{"formula": "GaIn5Se4Te2", "case": "two-dimensional crystal", "xc": "GGA-PBE", "calculated energy gap [eV]": 1.15}
{"formula": "orthorhombic Si8Ti3Zr", "sg": "Amm2", "xc": "r²SCAN", "average volume per atom [Å³ per atom]": 14.8}
{"formula": "Ni2B", "sg": "I4/mcm", "case": "+1% biaxial strain in the (110) plane", "xc": "LDA", "electronic density of states near the Fermi level (within about 0.2 eV) [states/eV per atom]": 0.622}
{"formula": "tetragonal CoGa2", "sg": "P4/mmm", "xc": "r²SCAN", "remark": "doubtful: it includes the strain energy of another functional's geometry", "E_form [eV per atom]": -0.17}
{"formula": "Pb4SSe3", "sg": "Pmmm", "xc": "GGA-PBE", "remark": "doubtful", "harmonic average of the effective mass of holes over crystal directions [m_0]": 0.127}
{"formula": "orthorhombic AgAlCd2S4", "sg": "Pmn2_1", "xc": "PET-MAD-S 1.6 (machine-learned potential)", "lowest Γ-point phonon frequency excluding acoustic modes (imaginary reported as negative) [cm-1]": 35.72}
{"formula": "orthorhombic B2CrW", "sg": "Amm2", "case": "biaxially strained by +2.4% in the (100) plane, cell otherwise fixed", "xc": "PET-OMat-S (machine-learned potential)", "energy relative to the unstrained structure [meV per atom]": 21.89, "mean in-plane stress (negative in compression) [GPa]": 14.66}
{"formula": "B1 lead(II) telluride", "xc": "HSE06", "calculated energy gap [eV]": 1.08, "expt.": "band gap 0.31 eV (cubic, 298 K)"}
{"formula": "monoclinic NiRuSi2", "sg": "P2_1", "case": "+1.6% (100) biaxial strain", "xc": "HSE03", "remark": "doubtful: so small a gap may close between the k-points", "calculated energy gap [eV]": 0.03}
{"formula": "PdSeS", "sg": "Pca21", "case": "+1% biaxial strain in the (001) plane", "xc": "rev-vdW-DF2", "lattice parameter along the a axis [angstrom]": 5.837, "b-axis length [angstrom]": 5.742, "lattice parameter c [angstrom]": 7.194, "ρ_calc [g cm⁻³]": 5.991, "⟨dNN⟩ [angstrom]": 2.307, "smallest first-neighbour distance of selenium [angstrom]": 2.274}
{"formula": "orthorhombic Hf3O8Sn", "sg": "Cmmm", "xc": "GGA-PBE", "average volume per atom [Å³ per atom]": 11.0}
{"formula": "tetragonal NbO6RuSr2", "sg": "P4/mmm", "xc": "MACE-MPA-0 (machine-learned potential)", "remark": "without LO-TO splitting", "maximum zone-center phonon frequency (no LO-TO splitting) [cm-1]": 586}
{"formula": "tetragonal CdPbSe2", "sg": "P-4m2", "xc": "GGA-PBEsol", "average electron effective mass [m_0]": 0.29}
{"formula": "orthorhombic nickel germanide", "case": "+1% [010] uniaxial strain", "xc": "LDA", "average volume per atom [Å³ per atom]": 12.7, "expt.": "unstrained NiGe (Pnma): volume 13.40 Å³/atom (diffraction)"}
{"formula": "CuPt-ordered AsIn2P", "case": "biaxially strained by +2% in the (0001) plane, cell otherwise fixed", "xc": "r²SCAN", "calculated energy gap [eV]": 0.35}
{"formula": "cubic C3Hf4N", "sg": "Pm-3m", "xc": "GGA-PBEsol", "electronic density of states near the Fermi level (within about 0.2 eV) [states/eV per atom]": 0.172}